| formula | symmetry | system | functional | result | expt. |
|---|---|---|---|---|---|
| Cu2AuIn2 | P3m1 | +1% biaxial strain in the (10-10) plane | DFT (PBEsol) | calculated band gap 0.00 eV | - |
| rhombohedral LaGaO3 | #167 | +0.75% uniaxial strain along [0001] | DFT (PBE) | calculated band gap 3.33 eV | unstrained LaGaO3 (Pnma): band gap 4.4 eV |
| cubic Y-Ag compound YAg | #221 | - | DFT (PBE) | V/N 24.2 Å³/atom | volume 23.52 Å³/atom (diffraction) |
| monoclinic Fe-Co-Sn compound FeCoSn2 | #10 | - | DFT (PBE) | a-axis lattice constant 5.163 Å; cell length b 4.333 Å; lattice constant c 9.392 Å; angle β between the conventional lattice vectors a and c 90.20 ° | - |
| SrSc2HfO6 | Pmc21 | - | hybrid DFT (HSE06) | calculated minimum direct band gap 5.806 eV | - |
| orthorhombic GaB7N8 | #44 | at 0.5 GPa | r²SCAN+D4 | V/N 9.6 Å³/atom | - |
| hexagonal TiHI | #194 | - | DFT (PBE) | heat of formation -0.08 eV per atom | - |
| tetragonal tin vanadium germanide SnVGe2 | #115 | - | PW91 | electronic density of states near the Fermi level (within about 0.2 eV) 0.690 states/eV per atom; mean Fermi velocity ⟨vF⟩ 2.249 10⁵ m/s; spin polarisation in the vicinity of the Fermi level 87.54 %; largest atomic spin magnetic moment 1.366 μ_B | - |
| monoclinic bismuth gallium oxide BiGaO3 | #12 | - | HSE06@PBE | calculated band gap 2.61 eV | - |
| monoclinic titanium tungsten nitride TiWN | #8 | - | DFT-LDA | electronic density of states near the Fermi level (within about 0.2 eV) 0.365 states/eV per atom | - |
| InGa3O6 | R3 | +1.5% uniaxial strain along [0001] | HSE06@PBE | calculated band gap 3.73 eV | (In0.25Ga0.75)2O3 (alloy): band gap 4.55 eV (film) |
| hexagonal sodium mercury phosphide NaHgP | #186 | - | PET-MAD-S 1.6 (machine-learned potential) | minimum optical phonon frequency ω_min at the Γ point (imaginary modes negative) 20.92 cm-1 | - |